We ran DFT (PBEsol) on AgCuGe₂La (I4̄m2, No. 119) and found that its electrical resistivity at 300 K is 15.7 μΩ cm.
We ran DFT (PBEsol) on tetragonal C₂Y (I4/mmm, No. 139) and found that its wavenumber of the lowest-lying optical phonon at the Brillouin zone centre (negative if imaginary) is 339.4 cm⁻¹.
We ran PBEsol+D3 on InPS₂Se₂ (P1, No. 1) and found that its CBM effective mass is 0.31 m₀.
We ran DFT (LDA) on IrMgTiTl (F4̄3m, No. 216) and found that its wavenumber of the lowest-lying optical phonon at the Brillouin zone centre (negative if imaginary) is 131.5 cm⁻¹.
We ran DFT (r2SCAN) on Sc2AlO (P63/mmc) and found that its electrical resistivity at 300 K is 23.5 μΩ cm.
We ran DFT (r2SCAN) on C₆HfSi₅ (R3, No. 146) (-3% biaxial strain in the (0001) plane) and found that its energy difference ΔE with respect to the unstrained lattice is 33.37 meV per atom and its average in-plane stress (tensile positive) is -16.43 GPa.
When Ag₂CaGe₂ (I4/mmm, No. 139) (+2% uniaxial strain along [110], other dimensions held) is calculated with PET-MAD-S 1.6 (machine-learned potential) (remark: without LO-TO splitting), the top zone-centre optical mode is 256 cm⁻¹.
We ran DFT (PBEsol) on C₂Co₄CuFeSc₂ (I4/mmm, No. 139) (at 2 GPa) and found that its density of states within about 0.2 eV of the Fermi energy is 0.589 states/eV per atom.
When AlHfPd₅ (P4/mmm, No. 123) is calculated with SevenNet-0 (machine-learned potential), the formation enthalpy is -0.76 eV/atom.
We ran DFT (r2SCAN) on InGa2P3 (Cmc21) (-2.4% biaxial strain in the (100) plane) and found that its maximum distance from P to its first-shell neighbors is 2.519 Å and its strain along the (100) plane normal is 1.627 %.
We ran DFT (PBEsol) on Ir₂NbTi₃ (Cmmm, No. 65) and found that its electron-phonon coupling parameter is 0.342 and its electron MFP at 300 K is 10.59 nm.
We ran DFT (r2SCAN) on Pb₂Se₃Zn (Cc, No. 9) and found that its cell volume per atom is 29.7 Å^3/atom.
When B₄P₃Sb (Amm2, No. 38) (+1.5% uniaxial strain along [001], other dimensions held) is calculated with DFT (r2SCAN), the energy difference ΔE with respect to the unstrained lattice is 2.686 meV per atom and the tension-positive uniaxial stress is 4.488 GPa.
When Ti3Co2In3 (P-62m) is calculated with MACE-MPA-0 (machine-learned potential), the cell volume per atom is 16.6 Å^3/atom.
When AlRu₃Ti₄ (P4/mmm, No. 123) is calculated with DFT (r2SCAN), the cell volume per atom is 14.8 Å^3/atom.
When As₂Ga₂InN (Imm2, No. 44) (+1.12% shear strain between [100] and [001]) is calculated with r2SCAN+SOC, the density of states within about 0.2 eV of the Fermi energy is 0.043 states/eV per atom, the energy difference ΔE with respect to the unstrained lattice is 0.443 meV per atom and the shear stress σs is 0.635 GPa.
We ran BEEF-vdW on BiIn₄ (P3̄m1, No. 164) and found that its formation enthalpy is 0.02 eV/atom.
We ran hybrid DFT (HSE06) on Pd₅PtTa₄ (Cmmm, No. 65) and found that its density of states within about 0.2 eV of the Fermi energy is 0.493 states/eV per atom.
We ran hybrid DFT (HSE06) on Ge₂LaMnPd (I4̄m2, No. 119) (remark: without LO-TO splitting) and found that its top zone-centre optical mode is 230 cm⁻¹.
We ran HLE17 on β-Li₃Sb (+1% biaxial strain in the (001) plane) and found that its calculated Eg^dir is 2.732 eV. Experiment gives Li3Sb (Fm-3m) a smallest direct gap of 3.1 eV (film, optical).
We ran SCAN on L-FMg₂N (remark: doubtful: it includes the strain energy of another functional's geometry) and found that its formation enthalpy is -2.09 eV/atom.
We ran r2SCAN+SOC on Mo₄NbSi (Amm2, No. 38) (+2% uniaxial strain along [001]) and found that its density of states within about 0.2 eV of the Fermi energy is 0.783 states/eV per atom, its energy difference ΔE with respect to the unstrained lattice is 4.364 meV per atom and its tension-positive uniaxial stress is 4.582 GPa.
When FeB-type LaSi (Pnma, No. 62) is calculated with DFT (r2SCAN), the electron-phonon coupling parameter is 0.510 and the electron MFP at 300 K is 3.124 nm.
When C₄Nb₃Ti (Pm3̄m, No. 221) (on the lattice of Nb3CrC4) is calculated with DFT (LDA), the wavenumber of the lowest-lying optical phonon at the Brillouin zone centre (negative if imaginary) is 227.6 cm⁻¹.
When AgMgP (P4/nmm, No. 129) is calculated with hybrid DFT (HSE06), the calculated band-gap energy is 0.23 eV.
We ran HISS on C₂HfN₂Ti₃ (I4/mmm, No. 139) and found that its cell volume per atom is 10.2 Å^3/atom.
We ran r2SCAN+D3(BJ)-ATM on In₅PdSc (P4/mmm, No. 123) and found that its density of states within about 0.2 eV of the Fermi energy is 0.372 states/eV per atom.
When Br₂I₂MoO (C2/m, No. 12) (-0.75% biaxial strain in the (001) plane) is calculated with r2SCAN+rVV10, the density of states within about 0.2 eV of the Fermi energy is 0.296 states/eV per atom, the energy difference ΔE with respect to the unstrained lattice is 1.471 meV per atom and the average in-plane stress (tensile positive) is -1.094 GPa.
When O₆PbSc₂Ti (R3, No. 146) is calculated with hybrid DFT (HSE06) (remark: without LO-TO splitting), the top zone-centre optical mode is 690 cm⁻¹.
When HfN₃NbTi (P312, No. 149) is calculated with BEEF-vdW, the cell volume per atom is 11.1 Å^3/atom.
We ran DFT (PBEsol) on Ra₂S₃Sr (Immm, No. 71) and found that its one-third of the trace of the high-frequency dielectric tensor is 4.890 and its long-wavelength refractive index n∞ averaged over polarisation directions is 2.211.
When HfSe₆Zr₂ (P3̄1m, No. 162) is calculated with SCAN+rVV10, the formation enthalpy is -1.51 eV/atom.